{"compound": "strontium titanate", "space_group": "P6₃/mmc, No. 194", "method": "DFT-r2SCAN", "remark": "has imaginary modes", "electronic contribution to the dielectric constant": 5.20, "index of refraction": 2.28, "birefringence": 0.058, "normal-incidence reflectance below the band gap": 0.152, "clamped-ion polarisability [Å³ per formula unit]": 8.59, "maximum polar-mode LO frequency ωLO [cm⁻¹]": 828, "experiment": "SrTiO3 (Pm-3m): electronic permittivity 6.2 (square of refractive index), refractive index 2.409 (single crystal, at 589 nm); SrTiO3 (phase not stated): size of the birefringence 0.0024 (single crystal, fully 18O-substituted, approximate low-temperature maximum, under 1.40 kV/cm along [110], rotating analyzer)"}
{"compound": "La₃AuO₆", "space_group": "P2/m, No. 10", "method": "DFT-HSE06", "electronic contribution to the dielectric constant": 4.46, "index of refraction": 2.11, "birefringence": 0.245, "normal-incidence reflectance below the band gap": 0.128, "clamped-ion polarisability [Å³ per formula unit]": 19.9}
{"compound": "Zn2TeS", "space_group": "P-4m2", "method": "DFT-r2SCAN", "electronic contribution to the dielectric constant": 6.73, "ε0 − ε∞": 3.31, "index of refraction": 2.59, "birefringence": 0.004, "normal-incidence reflectance below the band gap": 0.197, "clamped-ion polarisability [Å³ per formula unit]": 14.9}
{"compound": "Ti₃Pt₄Bi₂Sb₂", "space_group": "I4̄2m, No. 121", "method": "DFT-r2SCAN", "electronic contribution to the dielectric constant": 20.3, "ε0 − ε∞": 3.80, "index of refraction": 4.51, "birefringence": 0.039, "normal-incidence reflectance below the band gap": 0.406, "clamped-ion polarisability [Å³ per formula unit]": 50.2}
{"compound": "Cd4Se3S", "space_group": "Pmn21", "method": "DFT-HSE06", "electronic contribution to the dielectric constant": 5.75, "index of refraction": 2.40, "birefringence": 0.018, "normal-incidence reflectance below the band gap": 0.169, "clamped-ion polarisability [Å³ per formula unit]": 32.2, "experiment": "CdSe0.75S0.25 (alloy, P63mc): refractive index 2.38 (film, transmission)"}
{"compound": "Sc3VO6", "space_group": "R-3", "method": "PBEsol+U", "electronic contribution to the dielectric constant": 5.00, "ε0 − ε∞": 10.2, "index of refraction": 2.24, "birefringence": 0.049, "normal-incidence reflectance below the band gap": 0.146, "clamped-ion polarisability [Å³ per formula unit]": 15.5}
{"compound": "LaY₇O₁₂", "space_group": "C2/c, No. 15", "method": "DFT-HSE06", "electronic contribution to the dielectric constant": 3.54, "index of refraction": 1.88, "birefringence": 0.003, "normal-incidence reflectance below the band gap": 0.094, "clamped-ion polarisability [Å³ per formula unit]": 33.6}
{"compound": "Ba₃Ga₂N₄", "space_group": "Pnna, No. 52", "method": "DFT-HSE06", "electronic contribution to the dielectric constant": 5.88, "index of refraction": 2.43, "birefringence": 0.102, "normal-incidence reflectance below the band gap": 0.173, "clamped-ion polarisability [Å³ per formula unit]": 24.2}
{"compound": "yttrium oxyorthogermanate", "space_group": "C2/c, No. 15", "method": "DFT-HSE06", "electronic contribution to the dielectric constant": 3.29, "index of refraction": 1.81, "birefringence": 0.022, "normal-incidence reflectance below the band gap": 0.084, "clamped-ion polarisability [Å³ per formula unit]": 11.7, "experiment": "Y2GeO5 (phase not stated): refractive index 1.848"}
{"compound": "Mg3N2", "space_group": "P63/mmc", "method": "DFT-r2SCAN", "electronic contribution to the dielectric constant": 4.94, "ε0 − ε∞": 8.07, "index of refraction": 2.22, "birefringence": 0.146, "normal-incidence reflectance below the band gap": 0.144, "clamped-ion polarisability [Å³ per formula unit]": 8.48, "experiment": "Mg3N2 (Ia-3): refractive index 2.3 (film, at 886 nm, spectroscopic ellipsometry)"}
{"compound": "Tl3Ga9O2S13", "space_group": "P-6", "method": "DFT-HSE06", "electronic contribution to the dielectric constant": 5.27, "index of refraction": 2.29, "birefringence": 0.012, "normal-incidence reflectance below the band gap": 0.154, "clamped-ion polarisability [Å³ per formula unit]": 84.0}
{"compound": "Sr₂TmTaO₆", "space_group": "P2₁/c, No. 14", "method": "DFT-r2SCAN", "electronic contribution to the dielectric constant": 4.04, "ε0 − ε∞": 22.2, "index of refraction": 2.01, "birefringence": 0.009, "normal-incidence reflectance below the band gap": 0.112, "clamped-ion polarisability [Å³ per formula unit]": 16.6}
{"compound": "K3Sb(NO3)3F3", "space_group": "Cmc21", "method": "DFT-r2SCAN", "remark": "has imaginary modes", "electronic contribution to the dielectric constant": 2.33, "index of refraction": 1.53, "birefringence": 0.112, "normal-incidence reflectance below the band gap": 0.043, "clamped-ion polarisability [Å³ per formula unit]": 20.9, "maximum polar-mode LO frequency ωLO [cm⁻¹]": 1480}
{"compound": "Ag₃PdF₆", "space_group": "P2₁/c, No. 14", "method": "r2SCAN and HSE06", "electronic contribution to the dielectric constant": 3.73, "ε0 − ε∞": 4.17, "index of refraction": 1.93, "birefringence": 0.100, "normal-incidence reflectance below the band gap": 0.101, "clamped-ion polarisability [Å³ per formula unit]": 16.4}
{"compound": "LiBrO4·H2O", "space_group": "C2/c", "method": "DFT-HSE06", "electronic contribution to the dielectric constant": 2.44, "index of refraction": 1.56, "birefringence": 0.028, "normal-incidence reflectance below the band gap": 0.048, "clamped-ion polarisability [Å³ per formula unit]": 7.58}
{"compound": "K2NaMnF6", "space_group": "I4/mmm", "method": "DFT-HSE06", "electronic contribution to the dielectric constant": 2.06, "index of refraction": 1.44, "birefringence": 0.033, "normal-incidence reflectance below the band gap": 0.032, "clamped-ion polarisability [Å³ per formula unit]": 8.87}
{"compound": "Sr3YCr2O8", "space_group": "P1", "method": "DFT-HSE06", "electronic contribution to the dielectric constant": 4.56, "index of refraction": 2.13, "birefringence": 0.170, "normal-incidence reflectance below the band gap": 0.131, "clamped-ion polarisability [Å³ per formula unit]": 23.3}
{"compound": "Ag₂MgSiSe₄", "space_group": "I4̄2m, No. 121", "method": "DFT-HSE06", "electronic contribution to the dielectric constant": 5.86, "index of refraction": 2.42, "birefringence": 0.118, "normal-incidence reflectance below the band gap": 0.172, "clamped-ion polarisability [Å³ per formula unit]": 29.3}
{"compound": "americium oxychloride", "space_group": "P4/nmm, No. 129", "method": "PBEsol+U", "electronic contribution to the dielectric constant": 5.00, "ε0 − ε∞": 11.9, "index of refraction": 2.24, "birefringence": 0.094, "normal-incidence reflectance below the band gap": 0.146, "clamped-ion polarisability [Å³ per formula unit]": 7.28}
{"compound": "Zn₃InGaO₆", "space_group": "R3m, No. 160", "method": "DFT-r2SCAN", "electronic contribution to the dielectric constant": 4.12, "ε0 − ε∞": 6.10, "index of refraction": 2.03, "birefringence": 0.003, "normal-incidence reflectance below the band gap": 0.115, "clamped-ion polarisability [Å³ per formula unit]": 15.7}
{"compound": "La2ZrS5", "space_group": "Pnma", "method": "DFT-r2SCAN", "electronic contribution to the dielectric constant": 8.19, "ε0 − ε∞": 12.9, "index of refraction": 2.86, "birefringence": 0.109, "normal-incidence reflectance below the band gap": 0.232, "clamped-ion polarisability [Å³ per formula unit]": 29.9}
{"compound": "Ba₂Cu₂TeSeF₂", "space_group": "P4mm, No. 99", "method": "DFT-HSE06", "electronic contribution to the dielectric constant": 5.34, "index of refraction": 2.31, "birefringence": 0.371, "normal-incidence reflectance below the band gap": 0.157, "clamped-ion polarisability [Å³ per formula unit]": 24.6}
{"compound": "FeSn₂F₆", "space_group": "P1̄, No. 2", "method": "r2SCAN+U+rVV10 and HSE06", "electronic contribution to the dielectric constant": 3.08, "ε0 − ε∞": 24.2, "index of refraction": 1.76, "birefringence": 0.113, "normal-incidence reflectance below the band gap": 0.075, "clamped-ion polarisability [Å³ per formula unit]": 12.8}
{"compound": "MgZn₃Te₄", "space_group": "I4̄2m, No. 121", "method": "DFT-HSE06", "electronic contribution to the dielectric constant": 6.67, "index of refraction": 2.58, "birefringence": 0.003, "normal-incidence reflectance below the band gap": 0.195, "clamped-ion polarisability [Å³ per formula unit]": 36.7}
{"compound": "Cd₅(BO₃)₃F", "space_group": "Cm, No. 8", "method": "DFT-r2SCAN", "electronic contribution to the dielectric constant": 3.42, "ε0 − ε∞": 8.74, "index of refraction": 1.85, "birefringence": 0.074, "normal-incidence reflectance below the band gap": 0.089, "clamped-ion polarisability [Å³ per formula unit]": 23.0}
{"compound": "BaLuCuFeO5", "space_group": "P4mm", "method": "DFT-HSE06", "electronic contribution to the dielectric constant": 4.73, "index of refraction": 2.17, "birefringence": 0.150, "normal-incidence reflectance below the band gap": 0.137, "clamped-ion polarisability [Å³ per formula unit]": 15.1}
{"compound": "norsethite barium magnesium carbonate", "space_group": "R3̄c, No. 167", "method": "DFT-HSE06", "electronic contribution to the dielectric constant": 2.63, "index of refraction": 1.62, "birefringence": 0.166, "normal-incidence reflectance below the band gap": 0.056, "clamped-ion polarisability [Å³ per formula unit]": 10.3, "experiment": "refractive index 1.519 (at 589 nm, along c, 298 K, immersion)"}
{"compound": "Ba₂Mn(PO₄)₂", "space_group": "P2₁/c, No. 14", "method": "DFT-HSE06", "electronic contribution to the dielectric constant": 2.78, "index of refraction": 1.67, "birefringence": 0.020, "normal-incidence reflectance below the band gap": 0.063, "clamped-ion polarisability [Å³ per formula unit]": 17.4}
{"compound": "CdC10N2H8I2", "space_group": "Cmmm", "method": "DFT-HSE06", "electronic contribution to the dielectric constant": 3.35, "index of refraction": 1.83, "birefringence": 0.239, "normal-incidence reflectance below the band gap": 0.086, "clamped-ion polarisability [Å³ per formula unit]": 33.3}
{"compound": "FeGe(BO₃)₂", "space_group": "P1̄, No. 2", "method": "DFT-HSE06", "electronic contribution to the dielectric constant": 3.38, "index of refraction": 1.84, "birefringence": 0.110, "normal-incidence reflectance below the band gap": 0.087, "clamped-ion polarisability [Å³ per formula unit]": 9.46}
{"compound": "Ba₃La₄O₉", "space_group": "R3, No. 146", "method": "DFT-HSE06", "electronic contribution to the dielectric constant": 3.71, "index of refraction": 1.92, "birefringence": 0.008, "normal-incidence reflectance below the band gap": 0.100, "clamped-ion polarisability [Å³ per formula unit]": 35.8}
{"compound": "Ca2(PO4)Cl", "space_group": "Pbcm", "method": "DFT-HSE06", "electronic contribution to the dielectric constant": 2.78, "index of refraction": 1.67, "birefringence": 0.020, "normal-incidence reflectance below the band gap": 0.063, "clamped-ion polarisability [Å³ per formula unit]": 10.3, "experiment": "refractive index 1.665 (chlor-spodiosite, at 589 nm, middle principal value)"}